DFT results

Sc5Ir4Ga intermetallic (Cmmm) (face: (0 1 0)) was studied in DFT (r2SCAN), where its surface energy of the lowest termination of (010) equals 1.38 J/m² and its work function of the lowest termination of (010) equals 3.60 eV.
β-GaSe was studied in r²SCAN+rVV10, where its net magnetic moment equals 0.00 μB per atom.
Within hybrid DFT (HSE06), the magnesium nickel oxide MgNi2O3 (P4/mmm) is found to have a computed band gap of 4.66 eV.
Within DFT (r2SCAN), Sc6Os6Ga16Sn (Fm-3m) is found to have a bulk modulus of 125 GPa.
Within DFT (r2SCAN), CsAgHfTe3 (Cmcm) (elements: metals) is found to have an energy of the cheapest swap of two unlike atoms of 0.68 eV.
Within HSE06+D3, ordered Cd0.5Zn0.5Te (Pna21) is found to have a computed band gap of 2.04 eV.
Within DFT (r2SCAN), the (100) facet of IrCuGa2 intermetallic (Cmme) is found to have a work function of 4.57 eV.
Pb2Mo2Ta2TiHf (Cmmm) was studied in DFT (PBEsol), where its formation energy equals -0.07 eV per atom.
Within r²SCAN+rVV10, GaInSeS2 (P-3m1) is found to have a volume of 23.5 Å³ per atom.
Within DFT (r2SCAN), the (001) facet of Al4CuCoNa2Si2 (I4/mmm) is found to have a surface energy of 0.26 J/m².
the rubidium copper aluminum oxide RbCu2Al3O6 (R-3m) was studied in DFT (r2SCAN), where its bulk modulus equals 164 GPa.
CuRh2O4H (P21/m) was studied in r²SCAN+D4, where its volume equals 10.4 Å³ per atom.
Within a learned potential, on slabs that it relaxed and DFT didn't, LiCu2PSe4 (I-4) is found to have a mean surface energy of the equilibrium shape, from slabs that a learned potential relaxed and DFT didn't of 0.44 J/m², a share of the equilibrium shape on its main form of face, from slabs that a learned potential relaxed and DFT didn't of 54 %, a flatness of the equilibrium shape, from slabs that a learned potential relaxed and DFT didn't of 1, an elongation of the equilibrium shape, from slabs that a learned potential relaxed and DFT didn't of 1.15 and a sphericity of the equilibrium shape, from slabs that a learned potential relaxed and DFT didn't of 0.94.
Within DFT (r2SCAN), ScZrCoAl3 intermetallic (P-3m1) is found to have a bulk modulus of 116 GPa.
CaPd3 intermetallic (P63/mmc) was studied in DFT (r2SCAN), where its bulk modulus equals 105 GPa.
Within a search for hops corrected in HSE06 (with a learned potential, which alone relaxed some or all structures), the lithium cobalt iron oxide Li3Co2Fe3O8 (Im-3m) (ion: O, by: vacancy, directions: 1) (remark: here with no correction for the supercell's size) is found to have a migration barrier for O by vacancies along the easiest path, by HSE06 of 2.54 eV.
Within r²SCAN+U, brannerite-type V2ZnO6 is found to have a computed least direct gap of 2.67 eV. Measurements on it find a smallest direct gap of 2.6 eV (powder, diffuse reflectance).
tetragonal Ni12P5 was studied in DFT (r2SCAN), where its computed band gap equals 0.00 eV. In the lab, it shows a band gap of 0 eV (metallic, no gap).
Within DFT (r2SCAN), Ti6Fe5In2 intermetallic (I4/mmm) is found to have a density of 6.69 g/cm³, an energy above competing phases of 55 meV/atom, a cohesive energy of 4.51 eV/atom and a states at Fermi level of 0.62 per eV per atom.
Within DFT (r2SCAN), the (001) facet of CaRb2SiO4 (Pca21) (remark: perhaps lowered by a distortion) is found to have a surface energy of 0.89 J/m².
Within hybrid DFT (HSE06), InAl2Sb3 (Cmc21) is found to have a computed band gap of 1.25 eV.
Within DFT (PBEsol), ZrGeSi (Cmcm) is found to have a shear modulus of 91 GPa and a Young's modulus of 221 GPa.
The (001) facet of ScZrPd intermetallic (P4/nmm) was studied in DFT (r2SCAN), where its surface energy equals 1.09 J/m².
The (110) facet of Fe2Mn2WTiSi2 (I-42d) (without spin polarization) was studied in DFT (r2SCAN), where its surface energy equals 3.04 J/m².
Within DFT (r2SCAN), the zirconium palladium germanide Zr6Pd16Ge7 (Fm-3m) is found to have a shear modulus of 63 GPa and a Young's modulus of 169 GPa.
HgAl2F6 (Fd-3m) was studied in r²SCAN+rVV10, where its bulk modulus equals 95 GPa.
Hf12Re5Os4Au5 intermetallic (P4/mmm) was studied in DFT (r2SCAN), where its bulk modulus equals 203 GPa.
Within DFT (r2SCAN), α-ZrSi is found to have a density of 5.61 g/cm³, an energy above competing phases of -102 meV/atom, a cohesive energy of 6.16 eV/atom and a states at Fermi level of 0.22 per eV per atom. Experiment gives ZrSi (Pnma) a density of 5.56 g/cm³ (B27 orthorhombic).
Within DFT (LDA), the lutetium iridium germanide LuIr3Ge2 (Imma) is found to have a computed band gap of 0.00 eV.
Within DFT (r2SCAN), Ti6Rb2O6N3 (P-31m) is found to have a formation energy of -2.52 eV per atom.
BaCe4O6 (Cmcm) was studied in DFT (r2SCAN), where its shear modulus equals 52 GPa and its Young's modulus equals 132 GPa.
the silver magnesium gallium selenide AgMg6GaSe8 (Cm) was studied in hybrid DFT (HSE06), where its net magnetic moment equals 0.00 μB per atom.